Calculated properties

Calculations on TcCsBr<sub>6</sub> (R-3m, no. 166) with r²SCAN yield a calculated band gap of 0.00 eV.
With TPSSh, we obtain for α-AgGaO2 (R-3m) a calculated band gap of 1.48 eV. When it is measured, the band gap is 2.4 eV (α).
With SG4, we obtain for CaCu2O3 (Pmmn) (+3% uniaxial strain along [100]) a calculated band gap of 0.00 eV.
Calculations on SnCd5S2Se4 (C2/m) with PBEsol yield a calculated band gap of 0.00 eV.
With vdW-DF2, we obtain for CuS<sub>2</sub>O<sub>7</sub> (P-1, no. 2) a calculated band gap of 0.65 eV.
Calculations on Hf<sub>4</sub>BP<sub>3</sub> (Pm-3m, no. 221) (P = 1.5 GPa) with HSE06 yield a calculated band gap of 0.00 eV.
Calculations on γ-nitrogen (N) with DSH yield a calculated band gap of 14.45 eV. In the lab, N2 (Pa-3) shows an optical gap of 8.5 eV (film, 6 K, VUV absorption).
With HSE06, we obtain for Ni<sub>4</sub>PdCo<sub>3</sub> (Pmm2, no. 25) a calculated band gap of 0.00 eV.